| crystal | space group | system | functional | remark | result | lab value |
|---|---|---|---|---|---|---|
| Hg₃S₂Se | P3m1, trigonal | - | PW91 | - | formation energy -0.2 eV/atom | - |
| Cs₂HfS₃ | P2₁/m, monoclinic | under uniaxial strain of -0.75% in the [001] direction | PBE | - | calculated smallest direct gap 1.555 eV | - |
| wurtzite BeTe | P6₃mc, hexagonal | (0001)-plane biaxial strain: +1.5% | RPBE | - | volume 24 Å³/atom | - |
| MoSSe | P-6m2 | +2% uniaxial strain along [11-20] | rev-vdW-DF2 | - | mean transverse strain -0.399 % | - |
| face-centered cubic Ru | - | - | PBEsol | - | density of states within about 0.2 eV of the Fermi level 1.051 states/eV per atom; mean Fermi velocity 6.969 10⁵ m/s; shear modulus (Hill average) 209.7 GPa; Young's modulus (Hill average) 522.9 GPa; elastic constant C11 528.6 GPa; elastic constant C12 252.3 GPa | Ru (P63/mmc): Young's modulus = 411.88 GPa; Ru (hexagonal, P63/mmc): shear modulus = 170 GPa (293 K) |
| Rb2AgTiF6 | Fm-3m | - | PBEsol | - | spin polarisation near the Fermi level 98.70 %; largest spin moment on one atom 0.881 μB | - |
| MgSiN2 | P3m1 | - | r2SCAN | - | lowest optical phonon at the zone centre (negative if imaginary) 219.1 cm⁻¹ | - |
| K₂HgF₂Cl₂ | I4/mmm, tetragonal | - | rVV10 | - | mean electron effective mass 0.62 m_e | - |
| Ba₃Zr₂TiO₉ | P4/mmm, tetragonal | under uniaxial strain of -0.5% in the [110] direction | LDA | - | calculated smallest direct gap 1.994 eV | - |
| ordered Co₂Si₀.₇₅Ge₀.₂₅ | Pm, monoclinic | (001)-plane biaxial strain: +1.5% | PBE | - | density of states within about 0.4 eV of the Fermi level 0.976 states/eV per atom; spin polarisation near the Fermi level -18.73 %; largest spin moment on one atom 0.665 μB; energy relative to the unstrained cell 4.802 meV/atom; mean in-plane stress, positive in tension 4.535 GPa | - |
| cubic BaZrO3 | Pm-3m | on the lattice of PbZrO3 | PBEsol | without LO-TO splitting | highest zone-center phonon frequency 546 cm-1 | unstrained BaZrO3 (cubic perovskite, Pm-3m): highest zone-centre phonon = 516 cm⁻¹ (single crystal, infrared reflectivity with Kramers-Kronig analysis) |
| NbMo₃ | Cmmm, orthorhombic | under uniaxial strain of +1% in the [010] direction | SCAN | - | density of states within about 0.2 eV of the Fermi level 0.472 states/eV per atom; mean Fermi velocity 7.483 10⁵ m/s | - |